Computed values

SevenNet-l3i5 (machine-learned potential) run on NbVN2 (Pmm2), +0.8% equibiaxial strain in (001) finished: V/N = 10.1 Å³ per atom
PBE run on SrCaTiFeO6 (F-43m) finished: V/N = 11.3 Å³ per atom
SCAN run on Fe7Ru (P-6m2), at 16 GPa finished: V/N = 9.8 Å³ per atom
MACE-MPA-0 (machine-learned potential) run on Cu2S (copper(I) sulfide) (Pn-3m), -3% equibiaxial strain in (001) finished: V/N = 20.3 Å³ per atom [experimental value: unstrained Cu2S (P43212): volume 15.02 Å³/atom (diffraction)]
PET-MAD-S 1.6 (machine-learned potential) run on InGa2N3 (Cm) finished: V/N = 12.7 Å³ per atom
MACE-MPA-0 (machine-learned potential) run on B5AlN5P (P3m1) finished: V/N = 7.6 Å³ per atom
PBE run on RbCaBr2I (Pmma), uniaxial strain ∥ [001]: -1.2% finished: V/N = 40.8 Å³ per atom
r2SCAN run on PbMgSSe (Pmm2) finished: V/N = 30.4 Å³ per atom
AM05 run on NaCuSc2Te4 (P4/mmm) finished: V/N = 25.1 Å³ per atom
PBE run on orthorhombic PVO4 (Cmcm) (remark: not the ground state) finished: V/N = 11.1 Å³ per atom [experimental value: volume 10.65 Å³/atom (diffraction)]
MACE-MPA-0 (machine-learned potential) run on MgZnO2 (C2), uniaxial strain ∥ [010]: -0.75% finished: V/N = 12.3 Å³ per atom
GFN1-xTB (tight binding) run on SiSn (R3m) finished: V/N = 27.5 Å³ per atom
WC run on Ti3AlC (Pm-3m) finished: V/N = 14.3 Å³ per atom
PBE+D3(BJ) run on wurtzite aluminum arsenide finished: V/N = 22.8 Å³ per atom [experimental value: AlAs (F-43m): volume 22.67 Å³/atom (diffraction)]
MACE-MPA-0 (machine-learned potential) run on In3Al3N4As2 (P3m1), +1.5% equibiaxial strain in (0001) finished: V/N = 17.5 Å³ per atom
EAM (force field) run on Ti3TaAl8 (Imm2), -1% biaxial strain in the (010) plane (remark: doubtful: it relaxed to a cell whose proportions differ from the given one's by over 8%) finished: V/N = 17.0 Å³ per atom